Computed values

monoclinic In<sub>3</sub>TiSn<sub>2</sub>O<sub>6</sub> (space group C2/m, No. 12), C2/m order with 67% unlike pairs
functional: BEEF-vdW
theoretical band gap: 0.00 eV

Li2PbSi (space group F-43m)
functional: mTASK
theoretical band gap: 0.00 eV

rhombohedral V<sub>4</sub>TiC<sub>5</sub> (space group R-3m, No. 166), at 6 GPa
functional: hybrid DFT (HSE06)
theoretical band gap: 0.00 eV

tetragonal MgScAg<sub>2</sub> (space group P4/mmm, No. 123), on the lattice of MgYAg2
functional: hybrid DFT (HSE06)
theoretical band gap: 0.00 eV

cubic pyrochlore Ca<sub>2</sub>Ta<sub>2</sub>O<sub>7</sub>, -0.5% uniaxial strain along [110]
functional: MVS
theoretical band gap: 3.02 eV

cubic HfRuRhIn (space group P-43m, No. 215), -1.5% biaxial strain in the (111) plane
functional: hybrid DFT (HSE06)
theoretical band gap: 0.00 eV

tetragonal BeHg<sub>3</sub>S<sub>4</sub> (space group I-42m, No. 121)
functional: DFT (r2SCAN)
theoretical band gap: 0.79 eV

Mg2RuCu (space group P4/mmm), +2% biaxial strain in the (110) plane
functional: HISS
theoretical band gap: 0.00 eV

cubic BaYPt<sub>4</sub> (space group F-43m, No. 216)
functional: HSE12
theoretical band gap: 0.00 eV

trigonal Ba<sub>2</sub>SrZr<sub>2</sub>HfO<sub>9</sub> (space group P-3m1, No. 164)
functional: mTASK
theoretical band gap: 4.88 eV

monoclinic Ag<sub>2</sub>ZnSiSSe<sub>3</sub> (space group Cm, No. 8), -2.4% biaxial strain in the (001) plane
functional: B3LYP
theoretical band gap: 2.31 eV

tetragonal CoInGe (space group P4/nmm, No. 129)
functional: PBEsol+DMFT
theoretical band gap: 0.00 eV

C29H23OP (space group Cc), at 2 GPa
functional: DD-r2SCANH
theoretical band gap: 5.65 eV

Ba2TlSbO6 (space group Fm-3m), -1.5% biaxial strain in the (001) plane
functional: mBJ
theoretical band gap: 1.19 eV

cubic Nb<sub>3</sub>In (space group Pm-3n, No. 223), +2% biaxial strain in the (001) plane, other dimensions held
functional: DFT (LDA)
theoretical band gap: 0.00 eV
lab value: unstrained Nb3In (Pm-3n): band gap = 0 eV (a metal, no gap)

triclinic GaB<sub>4</sub>As<sub>3</sub>PSb (space group P1, No. 1), at 3 GPa
functional: r2SCAN0
theoretical band gap: 2.26 eV

rhombohedral Zr<sub>2</sub>In<sub>2</sub>C (space group R-3m, No. 166)
functional: HSEsol
theoretical band gap: 0.00 eV

hexagonal LaAlBi<sub>2</sub> (space group P6/mmm, No. 191)
functional: DFT (r2SCAN)
theoretical band gap: 0.00 eV

tetragonal Ag<sub>4</sub>Y<sub>3</sub>SbO<sub>4</sub>S<sub>4</sub> (space group I4mm, No. 107), on the lattice of Ag4Bi3SbO4S4
functional: hybrid DFT (HSE06)
theoretical band gap: 2.27 eV

tetragonal MoPdNi<sub>2</sub>Ge<sub>2</sub> (space group P4mm, No. 99), +5.4% shear strain between [110] and [001]
functional: rMS-RPBEl
theoretical band gap: 0.00 eV

D019 Ti3Sn (space group P63/mmc), +1.5% uniaxial strain along [0001]
functional: DFT (PBEsol)
theoretical band gap: 0.00 eV

monoclinic ordered Hf<sub>0.5</sub>Zr<sub>0.5</sub>S<sub>1.25</sub>Se<sub>0.75</sub> (space group Pm, No. 6)
functional: HSE06+D3(BJ)
theoretical band gap: 1.19 eV

CoPtNi2Si4 (space group I4mm), on the lattice of CoPtNi2Al4
functional: HISS
theoretical band gap: 0.00 eV

orthorhombic ordered Sr<sub>0.25</sub>Ca<sub>0.75</sub>TiO<sub>3</sub> (space group Amm2, No. 38)
functional: HSE12
theoretical band gap: 4.09 eV

WCu8 (space group I4/mmm), on the lattice of WNi8
functional: HSE12
theoretical band gap: 0.00 eV

trigonal Zn<sub>6</sub>STe<sub>5</sub> (space group P3m1, No. 156), -1.5% biaxial strain in the (10-10) plane
functional: DFT (PBEsol)
theoretical band gap: 0.46 eV

rhombohedral SrMgPt<sub>4</sub>Sn<sub>2</sub> (space group R-3m, No. 166), +1.5% uniaxial strain along [0001], other dimensions held
functional: DFT (LDA)
theoretical band gap: 0.00 eV

TaSe2 (space group Fmm2)
functional: r2SCAN-L
theoretical band gap: 0.00 eV
lab value: TaSe2 (phase not stated): band gap = 0 eV (a metal, no gap)

tetragonal YTaO<sub>4</sub> (space group P-4m2, No. 115)
functional: WC
theoretical band gap: 2.34 eV
lab value: YTaO4 (P2/c): optical gap = 5.1 eV (at an unstated temperature, from absorption and luminescence, on a powder)

cotunnite-type CaH<sub>2</sub> (space group Pnma, No. 62)
functional: mBJ
theoretical band gap: 4.44 eV

monoclinic C<sub>5</sub>H<sub>4</sub>F<sub>2</sub>OS<sub>2</sub> (space group C2/c, No. 15)
functional: HSE06+D3
theoretical band gap: 4.52 eV

orthorhombic ordered Ta<sub>0.5</sub>Nb<sub>0.5</sub>B<sub>2</sub> (space group Immm, No. 71)
functional: hybrid DFT (HSE06)
theoretical band gap: 0.00 eV